Simulation summary

According to r2SCAN+D3(BJ)-ATM+SOC, ordered Zr₀.₅Ti₀.₅I₂ (Cm, no. 8) (remark: doubtful: the gap is so narrow that the bands may be crossed or inverted) has a theoretical band gap Eg of 0.13 eV.

According to hybrid DFT (HSE06), the (100) surface plane of Al₇Mg₂Ca₃ (C2/m, no. 12) (film 13.8 angstroms in thickness) has a theoretical band gap Eg of 0.00 eV.

According to hybrid DFT (HSE06), the (10-10) surface of MgAg3Zn3 (P63/m) (13.0 Å film) has a theoretical band gap Eg of 0.00 eV.

At the DFT-PBEsol level, ScLuLa₂O₆ (P3m1, no. 156) shows a theoretical band gap Eg of 3.56 eV.

At the hybrid DFT (HSE06) level, RuZn₃CaO₆ (R3̄c, no. 167) shows a theoretical band gap Eg of 1.73 eV.

According to DFT-PBEsol, CaBa₂B₂Se₅S (P1, no. 1) has a theoretical band gap Eg of 1.64 eV.

According to hybrid DFT (HSE06), Cu₂AuAgPt₃ (P1, no. 1) has a theoretical band gap Eg of 0.00 eV.

According to HSEsol, the (10-10) surface of Y3CBi (P63/mmc) (11.7 Å film) has a theoretical band gap Eg of 0.00 eV.

At the SCAN+rVV10 level, InKBr₃ (R3, no. 146) shows a theoretical band gap Eg of 2.00 eV.

At the HISS level, the (11-20) surface of PtNi2Cu3 (P-6m2) (3.9 Å film) shows a theoretical band gap Eg of 0.00 eV.

At the EV93 level, NiLi₂O₃ (C2/m, no. 12) shows a theoretical band gap Eg of 1.17 eV.

According to HSE12s, Pd4Ni2Si5Ge3 (Cm) has a theoretical band gap Eg of 0.00 eV.

According to BEEF-vdW, a (10-10) film of ScZr2N3 (about 11 Å thick ({211} on the underlying cubic axes)) has a theoretical band gap Eg of 0.00 eV.

Experiment gives AlP (phase not stated) a band gap of 2.5 eV (rounded value). According to hybrid DFT (HSE06), AlP (P4₂/mnm, no. 136) has a theoretical band gap Eg of 2.54 eV.

According to DFT (r2SCAN), the (10-10) surface of NbCo (P63/mmc) (4.3 Å film) has a theoretical band gap Eg of 0.00 eV.

At the hybrid DFT (HSE06) level, the (100) surface plane of Zn₃BeSe₄ (I4̄2m, no. 121) (film 11.0 angstroms in thickness) shows a theoretical band gap Eg of 1.93 eV.

At the hybrid DFT (HSE06) level, NdRbO₂ (R3̄m, no. 166) (remark: doubtful) shows a theoretical band gap Eg of 4.00 eV.

At the DFT (LDA) level, In₄Rh (P4/mmm, no. 123) shows a theoretical band gap Eg of 0.00 eV.

Experimentally, bulk AlMnGe (P4/nmm) has a band gap of 0 eV (metallic, no gap). According to DFT-PBEsol, the (100) surface plane of Cu2Sb-type AlMnGe (P4/nmm, no. 129) (film 5.8 angstroms in thickness) has a theoretical band gap Eg of 0.00 eV.

As measured, bulk IrBaO3 (9R, C2/m) has an optical gap of 0.15 eV (single crystal, approximate, gap opening below the 180 K magnetic transition). According to hybrid DFT (HSE06), the (101̄0) surface plane of IrBaO₃ (P6₃mc, no. 186) (film 4.9 angstroms in thickness) has a theoretical band gap Eg of 0.00 eV.

At the MVS level, Ba2SiS5 (Cm) shows a theoretical band gap Eg of 1.92 eV.

At the HISS level, the (010) surface plane of CuBaSbSe₃ (P2₁/m, no. 11) (film 6.2 angstroms in thickness) shows a theoretical band gap Eg of 1.51 eV.

At the hybrid DFT (HSE06) level, the (110) surface of MnRhCoSi (F-43m) (6.1 Å film) shows a theoretical band gap Eg of 0.00 eV.

At the hybrid DFT (HSE06) level, the (110) surface plane of AuY₂Mg (P4/mmm, no. 123) (film 12.9 angstroms in thickness) shows a theoretical band gap Eg of 0.00 eV.